Computed values

Task: estimate the PBE0 result for MgGa₂N₂ (space group R-3m).
Answer: heat of formation -0.56 eV per atom

Q: What does HSE06 hybrid DFT give for CsLaO₂ (space group P6₃/mmc)?
A: The static relative permittivity is 21.4.

Task: estimate the r2SCAN+rVV10, from the optical spectrum result for Y₂GaS₂ (space group P4/nmm).
Answer: free-carrier plasma energy 4.90 eV

Q: What does r2SCAN+rVV10 give for AlI₃ (space group Pnma)?
A: The magnetization M is 0.00 μB per atom.

Task: estimate the HSE06 hybrid DFT result for La4O4BrCl3 (space group P4mm).
Answer: calculated minimum direct band gap 5.55 eV

Task: estimate the DFT-LDA result for CaCuSi (space group P6₃/mmc).
Answer: volume 18.9 Å³/atom

Q: What does DFT (PBE) give for Cs₂AuC₆ (space group P-3m1)?
A: The calculated band gap Eg is 0.00 eV.

Q: What does r2SCAN meta-GGA give for Ni₃CdZn₂ (space group R3m)?
A: The heat of formation is -0.03 eV per atom.

Task: estimate the DFT (PBEsol) result for NaLiY₂O₄ (space group C2).
Answer: magnetization M 0.00 μB per atom

Task: estimate the r2SCAN+rVV10 result for Ge₂Se₃ (space group P2₁).
Answer: mass density 4.28 g cm⁻³ and atomization energy per atom 3.43 eV per atom

Task: estimate the LDA against the same mixture result for Li6Ba2Au (space group P4mm) (compare: mixture).
Answer: formation energy with respect to competing phases (LDA) 35 meV per atom

Task: estimate the vdW-DF3-opt2 result for CdBeTe2 (space group I-42d).
Answer: heat of formation -0.35 eV per atom

Q: What does PBEsol, harmonic give for TiSb₂ (space group I4/mcm) (element: Sb)?
A: The lowest Γ-point optical phonon frequency (PBEsol, negative if imaginary) is 88 1/cm, the ω_max(Γ) (PBEsol, no NAC) is 288 1/cm, the PBEsol-calculated frequency of the lowest-lying cell-doubling phonon (negative for an unstable mode) is 74 1/cm, the most negative phonon frequency (PBEsol, 0 if no imaginary modes) is 0 1/cm, the maximum phonon frequency (PBEsol) is 288 1/cm and the average phonon frequency (PBEsol) is 158 1/cm.

Q: What does r2SCAN meta-GGA give for P2O5 (space group P321)?
A: The volume is 12.8 Å³/atom.
When P2O5 (Pnma) is measured, the volume is 11.50 Å³/atom (233 K, diffraction).

Q: What does r2SCAN meta-GGA give for Ca₂PtAg (space group Fm-3m)?
A: The spectral width of the hyperbolic region is 0.00 eV, the chroma C* is 19, the color coordinate L* is 83, the CIELAB red–green component is 0.00, the b* component in CIE L*a*b* color space is 19 and the lowest plasma energy Ep over electric-field directions is 5.35 eV.

Q: What does r2SCAN meta-GGA give for YbCo₂Si₂ (space group I4/mmm)?
A: The mass density is 8.08 g cm⁻³, the ΔE vs. competing phases is -102 meV per atom, the atomization energy per atom is 4.84 eV per atom and the total density of states (TDOS) at EF is 0.81 per eV per atom.